Computed values

Formula, Symmetry, Case, Method, Remark, Result, experiment
greenockite (CdS), -, -, GGA-PBEsol, -, elastic stiffness constant C33 95.61 GPa; elastic stiffness constant C44 15.03 GPa; isotropic Poisson ratio (VRH) 0.371; aggregate compressional wave velocity VP 4.186 km s⁻¹; polycrystalline transverse sound velocity 1.893 km s⁻¹; Debye temperature derived from elastic moduli 217.9 K, "C33 = 93.8 GPa (hexagonal, class 6mm), C44 = 14.89 GPa (hexagonal (6mm), single crystal), Poisson's ratio = 0.364 (isotropic average of measured elastic constants), longitudinal speed of sound = 4.24 km/s (wurtzite), transverse speed of sound = 1800 m/s (hexagonal, point group 6mm, single crystal, shear mode), Debye temperature = 219.32 K (wurtzite, from elastic constants)"
La2Mn2O3Se2, I4/mmm, -3% strain applied along the [100] axis, HSE03, -, calculated lowest direct band-gap energy E_dir 2.581 eV; highest spin magnetic moment among all atomic sites 4.022 μ_B, "unstrained La2Mn2O3Se2 (I4/mmm): ordered moment = 4.223 μB (for Mn, 12 K, time-of-flight neutron powder diffraction)"
Cu2V2O7, C2/m, +2.25% shear strain between [100] and [010], GGA-PBE, -, mean nearest-neighbour distance 1.749 angstrom; shortest V nearest-neighbour distance 1.684 angstrom; largest V–ligand distance in the first coordination shell 1.786 angstrom, -
scandium gallium oxide (ScGaO3), Cm, biaxially strained by -2.4% in the (010) plane, r²SCAN, -, mean in-plane stress σ∥ (positive = tensile) -8.588 GPa, -
tetragonal CsSnI3, -, -, rSCAN, -, calculated lowest direct band-gap energy E_dir 0.754 eV, -
strontium hafnium hydride (SrHfH6), C2/m, -, DFT-LDA, -, calculated band-gap energy 0.00 eV, -
tungsten sulfide (WS2), -, isolated sheet, optB86b-vdW, -, electron affinity 3.96 eV, -
TaWCo6, P4/mmm, -1.2% biaxial strain in the (001) plane, GGA-PBEsol, -, density of electronic states g(E) within roughly 0.2 eV on either side of the Fermi level 0.926 states/eV per atom; E_strain 5.061 meV/atom; mean in-plane stress σ∥ (positive = tensile) -5.942 GPa, -
antifluorite Na2S, -, biaxially strained by -1.6% in the (001) plane, GGA-PBE, -, lowest zone-centre optic mode frequency (negative when imaginary) 183.2 cm^-1, -
Mn-Fe-Pt-Ni compound MnFePtNi, Cmmm, -, GGA-PBEsol, doubtful, density of electronic states g(E) within roughly 0.2 eV on either side of the Fermi level 1.226 states/eV per atom; spin polarization near the Fermi level -1.95 %, -
Ag3Bi2PSe6, P-3m1, -, r²SCAN, doubtful, density of electronic states g(E) within roughly 0.4 eV on either side of the Fermi level 0.083 states/eV per atom, -
WSeTe, -, isolated sheet, SevenNet-l3i5 (machine-learned potential), -, mean 2D Young's modulus 54.99 N/m, -
Li4Ni3TeO8, R-3m, -, r²SCAN, -, net magnetic moment μ 0.38 μB/atom, -
strontium calcium ruthenium oxide (SrCaRu2O6), I-42m, biaxially strained by -2.4% in the (001) plane, r²SCAN, -, spin polarization near the Fermi level -92.52 %; highest spin magnetic moment among all atomic sites 1.426 μ_B; E_strain 15.01 meV/atom; mean in-plane stress σ∥ (positive = tensile) -8.280 GPa, -
Sn4C3Ge, P3m1, +0.75% strain applied along the [0001] axis, rev-vdW-DF2, -, volume 19.1 Å³/atom, -
Ta-W-Mo compound Ta3WMo3, R3m, biaxially strained by -1.5% in the (0001) plane, EAM (force field), -, E_strain 9.466 meV/atom; mean in-plane stress σ∥ (positive = tensile) -6.138 GPa, -
HfSiC2, P63mc, -, HSE06@PBE, -, calculated band-gap energy 1.90 eV, -
L12 Ni3Ge, -, -, vdW-DF2, -, avg. Fermi velocity vF 1.502 10⁵ m/s; Hill shear modulus 67.78 GPa; Hill-averaged Young's modulus 177.8 GPa; elastic stiffness constant C11 225.9 GPa; elastic stiffness constant C12 122.7 GPa; elastic stiffness constant C44 81.32 GPa, "C11 = 263 GPa (L12), C12 = 143 GPa (L12), C44 = 103 GPa (L12)"
copper lead oxide (Cu2PbO2), C2/c, biaxially strained by -2.25% in the (010) plane, GGA-PBE, doubtful, reciprocal of the direction-averaged inverse hole effective mass 1.274 m₀, -
Ta-Au-Ag compound Ta2AuAg, Pmmm, -, MACE-MPA-0 (machine-learned potential), -, volume 17.4 Å³/atom, -
Pt8GeSi7, Pm, -, PET-OMat-S (machine-learned potential), without LO-TO splitting, highest Γ-point phonon frequency 403 cm^-1, -
RhCo4Ag, P-6, -, GGA-PBEsol, -, net magnetic moment μ 1.31 μB/atom, -
KAsF6, R-3, -, GGA-PBE, doubtful, lattice parameter a 5.628 angstrom, -
Cu2InAlO4, P-3m1, +0.8% biaxial strain in the (0001) plane, GGA-PBEsol, -, E_strain 0.862 meV/atom; mean in-plane stress σ∥ (positive = tensile) 1.776 GPa, -
L10 AlMn, -, -, LDA (VWN), -, net magnetic moment μ 1.13 μB/atom, -
titanium oxide (TiO2), P42/nmc, -, GGA-PBE, without LO-TO splitting, highest Γ-point phonon frequency 643 cm^-1, "TiO2 (rutile, P42/mnm): highest zone-centre phonon = 826 cm⁻¹ (single crystal, B2g mode)"
titanium niobium aluminum carbide (TiNbAlC), P-6m2, +1% strain applied along the [0001] axis, GGA-PBEsol, -, lowest zone-centre optic mode frequency (negative when imaginary) 87.58 cm^-1, -
BaPbSr2Hf4O12, I4/mmm, -, PBE0@PBE, -, calculated band-gap energy 5.79 eV, -
GeBi4Te7, P-3m1, -, vdW-DF-cx, -, volume 33.3 Å³/atom, -
PdCo2Si6, P-3m1, -, rev-vdW-DF2, -, density of electronic states g(E) within roughly 0.2 eV on either side of the Fermi level 0.257 states/eV per atom, -
W-Mo compound W3Mo5, C2, biaxially strained by +2.4% in the (001) plane, GGA-PBEsol, -, density of electronic states g(E) within roughly 0.2 eV on either side of the Fermi level 0.577 states/eV per atom; mean in-plane stress σ∥ (positive = tensile) 10.84 GPa, -
barium aluminum hafnium oxide (BaAl2HfO6), Imm2, -, MACE-MPA-0+D3(BJ) (machine-learned potential), -, volume 11.1 Å³/atom, -